Calculated properties

| Formula | Symmetry | Case | Functional | Remark | Result | observed |
|---|---|---|---|---|---|---|
| AuLiCuPSe4 | I-4 | - | optB88-vdW | - | highest zone-centre vibration of the computed cell 391.9 cm⁻¹ | - |
| ordered Cd0.25Zn0.75Te | Pmm2, No. 25 | - | MACE-MPA-0 (machine-learned potential) | - | highest zone-centre vibration of the computed cell 172.1 cm⁻¹ | - |
| K4BeP2 | R-3m, No. 166 | - | DFT (PBEsol) | - | highest zone-centre vibration of the computed cell 858.4 cm⁻¹ | - |
| ordered Cs0.5Rb0.5LiZnO2 | C222, No. 21 | - | DFT (r2SCAN) | - | highest zone-centre vibration of the computed cell 561.9 cm⁻¹; energy of mixing from RbLiZnO2 and CsLiZnO2 in the I-4m2 structure 1.535 meV/atom | - |
| antiperovskite Ti3AlC | - | - | DFT (r2SCAN) | - | highest zone-centre vibration of the computed cell 694.5 cm⁻¹; Poisson's ratio (Hill average) 0.228; longitudinal speed of sound in a polycrystal 8.543 km/s; transverse speed of sound in a polycrystal 5.071 km/s; elastic Debye temperature 685.4 K | Poisson's ratio 0.25 (powder) |
| ZrTiF4 | Pm | - | HSE06+D3 | - | highest zone-centre vibration of the computed cell 524.3 cm⁻¹; energy of mixing from TiF2 and ZrF2 in the R3m structure 16.95 meV/atom | - |
| ZrSnSSe3 | Cm, No. 8 | - | rVV10 | - | highest zone-centre vibration of the computed cell 285.5 cm⁻¹ | - |
| scandium niobate (ScNbO4) | I4_1/a, No. 88 | - | MACE-MPA-0 (machine-learned potential) | - | highest zone-centre vibration of the computed cell 757.7 cm⁻¹ | - |
| YTiSi | P4/nmm | - | MACE-MPA-0 (machine-learned potential) | - | highest zone-centre vibration of the computed cell 286.6 cm⁻¹ | - |
| tungsten disilicide (WSi2) | Fddd, No. 70 | - | SevenNet-l3i5 (machine-learned potential) | doubtful: it relaxed to a cell whose proportions differ from the given one's by over 8% | highest zone-centre vibration of the computed cell 409.1 cm⁻¹ | - |
| TiVRhPt | Pmmm, No. 47 | - | MACE-MPA-0 (machine-learned potential) | - | highest zone-centre vibration of the computed cell 231.2 cm⁻¹; energy of mixing from V2RhPt and Ti2RhPt in the P4/mmm structure 9.992 meV/atom | - |
| ordered PbSnSe0.5STe0.5 | Cm, No. 8 | - | hybrid DFT (HSE06) | - | highest zone-centre vibration of the computed cell 195.7 cm⁻¹; energy of mixing from Pb2Sn2S3Te and Pb2Sn2Se3Te in the Cm structure -1.044 meV/atom | - |
| Y2SeSTe | Imm2, No. 44 | - | DFT (r2SCAN) | - | highest zone-centre vibration of the computed cell 263.6 cm⁻¹; energy of mixing from Y2Se2Te and Y2S2Te in the Immm structure 11.67 meV/atom | - |
| RbNaAg4Au2S4 | C2/m | - | hybrid DFT (HSE06) | - | highest zone-centre vibration of the computed cell 353.5 cm⁻¹ | - |
| CsRbAs2H2 | Cm | - | DFT (PBEsol) | doubtful: it relaxed to a cell whose proportions differ from the given one's by over 8% | highest zone-centre vibration of the computed cell 1939 cm⁻¹; energy of mixing from CsAsH and RbAsH in the C2/m structure 4.276 meV/atom | - |
| ordered Mg0.5Hg0.5Te | P-4m2, No. 115 | - | SG4 | - | highest zone-centre vibration of the computed cell 253.6 cm⁻¹; energy of mixing from HgTe and MgTe in the F-43m structure 13.86 meV/atom | - |
| strontium orthoplumbate (Sr2PbO4) | Cmce, No. 64 | fixed Sr2SnO4 cell | DFT (r2SCAN) | - | highest zone-centre vibration of the computed cell 767.6 cm⁻¹ | - |
| silver indium sulfide (AgInS2) | C2/m, No. 12 | - | DFT (r2SCAN) | - | highest zone-centre vibration of the computed cell 376.9 cm⁻¹ | - |
| ordered Hf0.5Zr0.5O2 | Pc, No. 7 | - | DFT (PBEsol) | - | highest zone-centre vibration of the computed cell 719.4 cm⁻¹; energy of mixing from HfO2 and ZrO2 in the Pca21 structure 0.108 meV/atom | - |
| Mg2HgZnTe2Se2 | Pmm2 | - | DFT (r2SCAN) | - | highest zone-centre vibration of the computed cell 276.3 cm⁻¹; energy of mixing from Mg2HgZnTe4 and Mg2HgZnSe4 in the Pmm2 structure 18.96 meV/atom | - |
| Al2SbBi | P-4m2, No. 115 | - | DFT (PBEsol) | - | highest zone-centre vibration of the computed cell 323.2 cm⁻¹ | - |
| cubic cadmium selenide | F-43m, No. 216 | - | DFT (r2SCAN) | - | highest zone-centre vibration of the computed cell 162.8 cm⁻¹ | - |
| ScAl | P2_1/m, No. 11 | - | PET-OMat-S (machine-learned potential) | - | highest zone-centre vibration of the computed cell 333.1 cm⁻¹ | - |
| ordered In0.25Ga0.75As0.25Sb0.75 | Pm, No. 6 | - | DFT (r2SCAN) | - | highest zone-centre vibration of the computed cell 224.3 cm⁻¹ | - |
| ordered In0.5Ga0.5P0.5Sb0.5 | P222_1, No. 17 | - | DFT (r2SCAN) | - | highest zone-centre vibration of the computed cell 299.9 cm⁻¹ | - |
| tin selenide (SnSe) | I4/m, No. 87 | - | r²SCAN+rVV10 | - | highest zone-centre vibration of the computed cell 204.4 cm⁻¹ | - |
| Rb2NaInI3Cl | Pm, No. 6 | - | hybrid DFT (HSE06) | - | highest zone-centre vibration of the computed cell 138.5 cm⁻¹ | - |
| K2LiBi | Cmcm, No. 63 | - | hybrid DFT (HSE06) | - | highest zone-centre vibration of the computed cell 423.4 cm⁻¹ | - |
| ordered Ba0.4Sr0.4Ca0.2O | Cm, No. 8 | - | r²SCAN+D3(BJ) | - | highest zone-centre vibration of the computed cell 370.1 cm⁻¹ | - |
| CdAlInS4 | I-4, No. 82 | - | N12-SX | - | highest zone-centre vibration of the computed cell 452.8 cm⁻¹; energy of mixing from CdIn2S4 and CdAl2S4 in the I4/m structure 4.248 meV/atom | - |
| BaSr2V2O8 | R3m, No. 160 | - | revPBE0 | - | highest zone-centre vibration of the computed cell 930.9 cm⁻¹ | - |
| SrHfNbVO8 | Cm, No. 8 | - | CHGNet 0.3.0+D3(BJ) (machine-learned potential) | - | highest zone-centre vibration of the computed cell 889.1 cm⁻¹; energy of mixing from SrHfV2O8 and SrHfNb2O8 in the C2/m structure -0.457 meV/atom | - |